Simulation summary

CuPt-ordered Ga<sub>2</sub>PAs, uniaxial strain ∥ [11-20]: -2% | GGA-PBE | average volume per atom: 22.0 A^3/atom
hexagonal diamond silicon, uniaxial strain ∥ [1-100]: +1% | GGA-PBEsol | theoretical minimum direct band gap: 0.838 eV; vs measured: unstrained Si (phase not stated): smallest direct gap 3.4 eV (4.2 K, at the Γ point)
Li<sub>4</sub>AgCuBi<sub>2</sub> (No. 160) | PET-OMat-S (machine-learned potential) | average volume per atom: 18.7 A^3/atom
Cs<sub>2</sub>Pb<sub>2</sub>Cl<sub>3</sub>I<sub>3</sub> (No. 115), at p = 6 GPa | r²SCAN+rVV10 | average volume per atom: 35.7 A^3/atom
RuNi (R-3m) | GGA-PBE | average volume per atom: 12.5 A^3/atom
GaAlP<sub>2</sub> (No. 160), same cell size and shape as GaAlAs<sub>2</sub> | GGA-PBEsol (remark: doubtful) | ε<sub>s</sub>: 13.2
HfZr<sub>2</sub>TiO<sub>8</sub> (No. 35) | mBJ | theoretical band gap E<sub>g</sub>: 3.51 eV
GdZnTl (No. 194) | GGA-PBEsol | highest spin moment of any atom: 6.885 Bohr magnetons
InGaAlSb3 (Imm2) | GGA-PBE | E<sub>f</sub>: -0.14 eV atom⁻¹
GdZnAs (P21/m) | PBE+U | E<sub>f</sub>: -0.69 eV atom⁻¹
In2GaAl3P6 (P3m1) | PET-OMat-S (machine-learned potential) (remark: without LO-TO splitting) | top zone-centre optical mode: 447 cm⁻¹
β-trilithium phosphate, +1.5% equibiaxial strain in (100) | GGA-PBE (remark: without LO-TO splitting) | top zone-centre optical mode: 996 cm⁻¹; vs measured: unstrained Li3PO4 (Pmn21): highest zone-centre phonon 1093 cm⁻¹ (powder, infrared absorption)
In<sub>2</sub>Ga<sub>2</sub>AlAs<sub>5</sub> (No. 160), uniaxial strain ∥ [1-100]: +1% | GGA-PBE | a: 4.215 Å | length of lattice vector c: 51.33 Å | mass density: 4.894 g/cm^3 | mean distance to the closest neighbouring atom: 2.524 Å | minimum first-shell distance around As: 2.471 Å | longest As–X distance (X = first-shell neighbor): 2.673 Å
WHf<sub>3</sub>Si<sub>4</sub> (No. 25), same cell size and shape as WTi<sub>3</sub>Si<sub>4</sub> | LAK | electronic DOS in a window of about ±0.2 eV centered on the Fermi energy: 0.347 states/eV per atom
Zn<sub>2</sub>SeTe (No. 160) | HSE06 hybrid DFT | theoretical band gap E<sub>g</sub>: 1.58 eV; vs measured: ZnSe0.5Te0.5 (alloy, F-43m): band gap 2.12 eV
Heusler TaRu<sub>2</sub>Al, same cell size and shape as MoRu<sub>2</sub>Al | r²SCAN+rVV10 | compression modulus: 307 GPa
zinc(II) oxide (ZnO) (No. 131) | GGA-PBE (remark: doubtful) | electronic DOS in a window of about ±0.2 eV centered on the Fermi energy: 0.035 states/eV per atom
Re4S5Se3 (P3m1) | PBE+D3(BJ) | E<sub>f</sub>: -0.27 eV atom⁻¹
HfZrSi2O8 (I-4m2) | PBE0 | theoretical band gap E<sub>g</sub>: 7.41 eV
ScAl<sub>2</sub>InO<sub>6</sub> (No. 146), same cell size and shape as ScInGa<sub>2</sub>O<sub>6</sub> | GGA-PBE | mean distance to the closest neighbouring atom: 1.980 Å | mean distance between the aluminum site and the 6 closest atoms: 2.025 Å
CaCdCl<sub>4</sub>, 2D form, in-plane uniaxial ε = +1.5%, ⊥ shortest lattice translation | GGA-PBE | lowest zone-centre optic mode frequency (negative when imaginary): 54.41 cm⁻¹
InB<sub>2</sub>N<sub>3</sub> (No. 63) | rev-vdW-DF2 | theoretical minimum direct band gap: 0.666 eV
InScO<sub>3</sub> (No. 221), same cell size and shape as InAlO<sub>3</sub> | GGA-PBEsol | theoretical band gap E<sub>g</sub>: 0.00 eV
niobium phosphide (NbP) (No. 109), uniaxial strain ∥ [110]: -2% | GGA-PBEsol | strain energy: 7.837 meV atom⁻¹ | uniaxial normal stress (compression negative): -8.116 GPa